r2SCAN meta-GGA predicts that CoPt3GeSi3 in Pm (P = 16 GPa) has a density of states within about 0.2 eV of the Fermi level of 0.233 states/eV per atom.
r2SCAN meta-GGA predicts that MoRu3 in P3m1 (+1% uniaxial strain along [0001]) has a volume of 14 Å³/atom.
PBE+D3 gives alpha-quartz SiO2 a computed smallest direct gap of 6.123 eV. Measurements on SiO2 (P42/mnm) find an optical gap of 8.75 eV (single crystal, 290 K, optical absorption threshold).
GLLB-SC predicts that NaLiTaVO6 in R3 has a mean electron mass of 2.98 m_e.
MEAM (force field) predicts that MnFe4 in I4/mmm has a bulk modulus of 163 GPa.
DFT-LDA gives HfZrAs3Se in P4mm (+1% biaxial strain in the (110) plane) a density of states within about 0.2 eV of the Fermi level of 0.195 states/eV per atom, an energy relative to the unstrained cell of 3.319 meV/atom and a mean in-plane stress, positive in tension of 2.745 GPa.
r2SCAN meta-GGA gives W2CSi in R-3m a density of states within about 0.2 eV of the Fermi level of 0.513 states/eV per atom and a mean Fermi velocity of 5.267 10⁵ m/s.
DFT-LDA predicts that CsBaBr3 in Pnma has a computed band gap of 4.2 eV.
optB86b-vdW predicts that MoGeSi in I4mm has an energy of formation of -0.3 eV/atom.
r2SCAN meta-GGA predicts that Ga3BIn in Pm-3m has a volume of 18 Å³/atom.
SevenNet-0 (machine-learned potential) predicts that SrPbNF in R3m (remark: doubtful: it relaxed to a cell whose proportions differ from the given one's by over 8%) has an energy of formation of -1.4 eV/atom.
HSE06@PBE gives 2H-MoTe2 in P63/mmc (-1.5% biaxial strain in the (0001) plane) a computed smallest direct gap of 1.562 eV. In experiments on MoTe2 (P63/mmc), the smallest direct gap is 1.06 eV (roughly, as the A exciton's energy, at an unstated temperature, by spectroscopic ellipsometry, on exfoliated multilayer flakes).
rev-vdW-DF2 predicts that SnPbS3 in R3m (+2.4% biaxial strain in (0001), no Poisson relaxation) (remark: doubtful) has an energy relative to the unstrained cell of 9.068 meV/atom.
PET-MAD-S 1.6 (machine-learned potential) gives TiMo3N2 in Imm2 (+2% biaxial strain in the (001) plane, other dimensions held) an energy relative to the unstrained cell of 18.75 meV/atom and a mean in-plane stress, positive in tension of 11.97 GPa.
GGA-PBEsol predicts that Ba2ScTaO6 in P4/mmm has a shear modulus (Hill average) of 100.5 GPa, a Young's modulus (Hill average) of 249.2 GPa, an elastic constant C11 of 333.2 GPa, an elastic constant C12 of 89.15 GPa and an elastic constant C13 of 81.44 GPa.
GGA-PBEsol gives VNbTi2Si4 in Pmmm (at 2.5 GPa) a volume of 14 Å³/atom.
GGA-PBE predicts that SnIrO4 in Cmmm (biaxial ε_∥ = +1%, (100) plane) has a lattice constant a of 6.615 Å, a lattice constant b of 6.729 Å, a lattice constant c of 3.263 Å, a density of 8.572 g/cm³, a mean distance to the nearest neighbour of 2.031 Å and a shortest distance from Ir to its first shell of neighbours of 2.008 Å.
GGA-PBEsol gives WC-type TaC a density of 14.12 g/cm³, a mean distance to the nearest neighbour of 2.258 Å, a lattice constant a of 3.027 Å, a lattice constant c of 2.859 Å and a shortest distance from Ta to another atom of 2.258 Å. In experiments on TaC (rock salt, Fm-3m), the density is 14800 kg/m³.
SevenNet-l3i5 (machine-learned potential) gives GaAl2As3 in I-4m2 (+3% biaxial strain in (110), no Poisson relaxation) (remark: without LO-TO splitting) a top optical phonon of 345 cm-1.
SevenNet-0 (machine-learned potential) gives MgPbB4C4 in P2/m (remark: without LO-TO splitting) a top optical phonon of 1090 cm-1.
GW (G₀W₀@PBE) predicts that ZnTe in F-43m (at 2 GPa) has a computed smallest direct gap of 1.984 eV. Measurements on ZnTe (F-43m) at ambient pressure find a band gap of 2.26 eV (298 K).
GGA-PBEsol predicts that InVCSn in P3m1 has a density of states within about 0.2 eV of the Fermi level of 0.679 states/eV per atom, a spin polarisation near the Fermi level of 37.59 % and a largest spin moment on one atom of 0.529 μB.
r2SCAN meta-GGA predicts that VNb2TaC2 in Cm has a shortest distance from Ta to its first shell of neighbours of 2.147 Å and a longest distance from Ta to its first shell of neighbours of 2.168 Å.
r2SCAN meta-GGA gives a free-standing 2D crystal of TaS2 a work function of 6.1 eV.
GGA-PBEsol gives HfAl2SrO6 in I-42m an energy of formation of -3.1 eV/atom.
GFN1-xTB (tight binding) predicts that ordered Sn0.5Si1.5GeC in Cm (+2% [001] uniaxial strain, lateral dimensions fixed) has a computed band gap of 0.0 eV.
GGA-PBEsol predicts that NiPtFe6 in P4/mmm (biaxial ε_∥ = +1%, (001) plane) has a net moment of 2.1 μB/atom.
GGA-PBE gives B2 AlNi in Pm-3m a density of states within about 0.2 eV of the Fermi level of 0.423 states/eV per atom, a shear modulus (Hill average) of 72.05 GPa, a Young's modulus (Hill average) of 187.9 GPa, an elastic constant C11 of 205.5 GPa, an elastic constant C12 of 136.8 GPa and an elastic constant C44 of 117.7 GPa. Experimentally, it has a shear modulus of 71.5 GPa (B2, 298 K), a Young's modulus of 190 GPa, a C11 of 212 GPa (B2, single crystal, 298 K), a C12 of 143.2 GPa (single crystal) and a C44 of 112.1 GPa (B2).
GGA-PBEsol predicts that HgSr2B2O6 in R-3m has a mean electron mass of 0.38 m_e.
LAK gives NiFe in P4/mmm (lattice parameters set to FePt values) a net moment of 1.9 μB/atom. Experimentally, unstrained NiFe (alloy, Fm-3m) has a saturation moment per atom of 1.64 μB (magnetic induction).
PBEsol+SOC gives β-GaN a computed band gap of 1.5 eV. In experiments on GaN (F-43m), the band gap is 3.3 eV (zincblende, 0 K).
PBE+U predicts that VZnLiF6 in P42nm has a volume of 12 Å³/atom.